Simulation summary

We ran r2SCAN meta-GGA on zinc blende boron phosphide in F-43m, cubic and found that its V/N is 11.6 Å³/atom. Experimentally, BP (F-43m) has a volume of 11.77 Å³/atom (diffraction). When Ga4AlBN6 in R3, rhombohedral (at 6 GPa) is calculated with HSE06 hybrid DFT, the V/N is 9.9 Å³/atom.